Computed values

r2SCAN gives Ge3N4 (I-43d) (+1.5% biaxial strain in the (111) plane) a computed direct band gap of 2.076 eV.

r2SCAN+rVV10 gives anti-K2NiF4-type Ca4Sb2O (lattice fixed to that of Ca4Bi2O) a lowest optical phonon frequency at Γ (imaginary shown as negative) of 47.71 1/cm.

WC gives PbGeSSe (Pmm2) an E_f of -0.40 eV atom⁻¹.

MACE-MPA-0 (machine-learned potential) gives Cu2ScGaO4 (P-3m1, No. 164) (remark: without LO-TO splitting) an ω_max(Γ) of 680 1/cm.

PBE predicts that Ta2Ru3Co3 (Pmmm, No. 47) has an E_f of -0.20 eV atom⁻¹.

PBE gives InGa3Al2N6 (Cm, No. 8) (ε_biax = -1.5% in the (001) plane) an orientationally averaged effective hole mass (harmonic average) of 0.561 m_0, an elastic strain energy of 6.713 meV per atom and a mean in-plane stress σ_∥ (positive = tensile) of -5.963 GPa.

PBEsol gives CdSnGe2O7 (C2, No. 5) (-2% [100] uniaxial strain) an orientationally averaged effective hole mass (harmonic average) of 2.353 m_0, an elastic strain energy of 2.164 meV per atom and a uniaxial stress σ (positive in tension) of -2.545 GPa.

SevenNet-0 (machine-learned potential) predicts that NbWO5 (Amm2, No. 38) (ε_biax = +2.4% in the (001) plane) has a cell volume per atom of 14.7 Å3/atom.

PBEsol predicts that RuNi3Ge3Si (Pm, No. 6) has a lattice parameter a of 5.541 Å, a cell length b of 3.142 Å, a c of 6.061 Å, a calculated density of 8.233 g/cm^3, a mean nearest-neighbour distance of 2.344 Å and a lattice parameter β (conventional cell) of 90.29 °.

LDA predicts that tin (Sn) (Imma, No. 74) (remark: doubtful: it includes the strain energy of another functional's geometry) has an energy relative to the Pm-3m phase of -56.90 meV per atom.

PBEsol predicts that Co2Ni3Si10 (Immm, No. 71) (+1.6% [010] uniaxial strain) has a cell volume per atom of 12.7 Å3/atom.

PBE gives Ag9InSn2 (P-6m2) (-2.4% biaxial strain in the (11-20) plane) a computed band gap E_g of 0.00 eV.

r2SCAN predicts that HfZrSnO6 (P3m1) has an E_f of -3.07 eV atom⁻¹.

RPBE gives LiPtO6Cl (P312, No. 149) an orientationally averaged effective hole mass (harmonic average) of 1.414 m_0.

r2SCAN gives CsKCrF5 (Cmcm, No. 63) a magnetic moment of 0.38 Bohr magnetons per atom.

PBEsol predicts that WMoO6 (Pmm2) (-1.5% biaxial strain in the (001) plane) has a mean in-plane stress σ_∥ (positive = tensile) of -6.691 GPa.

PBEsol gives silicon dioxide (SiO2) (P4_12_12, No. 92) (at 4 GPa) a lowest optical phonon frequency at Γ (imaginary shown as negative) of 79.86 1/cm and a one-third of the trace of the high-frequency dielectric tensor of 2.562. In experiments on SiO2 (P43212) at ambient pressure, the electronic permittivity is 2.211 (in the basal plane).

PBE+D3(BJ) gives BaZrTe6 (Amm2, No. 38) (ε_biax = +3% in the (001) plane) a longest Zr bond length in the first coordination shell of 3.270 Å and an ε_zz (z normal to the (001) plane) of -1.619 %.

r2SCAN gives ordered Sn0.5Ge0.5S (Pm, No. 6) an average electron effective mass of 0.20 m_0.

PET-OMat-S (machine-learned potential) predicts that MnNiF4 (Cmmm) (remark: not the ground state) has a lowest optical phonon frequency at Γ (imaginary shown as negative) of 53.64 1/cm.

CHGNet 0.3.0 (machine-learned potential) gives a free-standing 2D crystal of WSeTe (isotropic in-plane strain of -2%) (remark: without LO-TO splitting) an ω_max(Γ) of 232 1/cm.

r2SCAN gives Cd4Mn2S3Se3 (P3m1, No. 156) an average electron effective mass of 0.12 m_0.

PBEsol gives ZnSnN2 (P21/c) (remark: doubtful: it includes the strain energy of another functional's geometry) an energy relative to the Ima2 phase of -369.7 meV per atom.

PET-OMat-S (machine-learned potential) predicts that Co4VZrSi4 (C2/m, No. 12) (remark: without LO-TO splitting) has an ω_max(Γ) of 516 1/cm.

PBEsol predicts that Sr3SiSe (P3m1, No. 156) (at 2 GPa) (remark: doubtful) has an orientationally averaged effective hole mass (harmonic average) of 0.354 m_0.

PBEsol predicts that ordered CdSe0.5Te0.5 (P3m1, No. 156) (-1% [1-100] uniaxial strain) has a lattice parameter a of 4.406 Å, a c of 7.272 Å, a calculated density of 5.818 g/cm^3, a mean nearest-neighbour distance of 2.671 Å, a minimum first-shell distance around Te of 2.760 Å and a longest Te bond length in the first coordination shell of 2.804 Å.

SevenNet-0 (machine-learned potential) gives TaInO2 (P-6m2, No. 187) an E_f of -1.78 eV atom⁻¹.

LDA gives tin(II) telluride (SnTe) (Fm-3m, No. 225) (lattice fixed to that of GeTe) a bulk elastic modulus of 98 GPa. In experiments on unstrained SnTe (NaCl type, Fm-3m), the bulk modulus is 42 GPa (mean cation polyhedral modulus, equals crystal's by symmetry).

HSE06 predicts that sodium nitrate (NaNO3) (R32, No. 155) has a computed direct band gap of 5.367 eV.

PBEsol predicts that NiLiF3 (Pm-3m) (remark: doubtful) has a bulk elastic modulus of 98 GPa.

LDA predicts that a free-standing 2D crystal of GeBiInSe4 (remark: doubtful: the gap is so narrow that the bands may be inverted) has an average electron effective mass of 0.13 m_0.

PBE predicts that RuCo2NiSi8 (P2/m, No. 10) (ε_biax = -2.4% in the (100) plane) has a cell volume per atom of 13.3 Å3/atom.